SrAg₅ (#191), biaxially strained by -3% in the (112̄0) plane; SCAN+rVV10; mean atomic volume 20.6 Å³ per atom; vs measured: unstrained SrAg5 (P6/mmm): volume = 21.29 Å³/atom (diffraction)
CsNaLiTaS₄ (#82); r2SCAN; mean atomic volume 27.9 Å³ per atom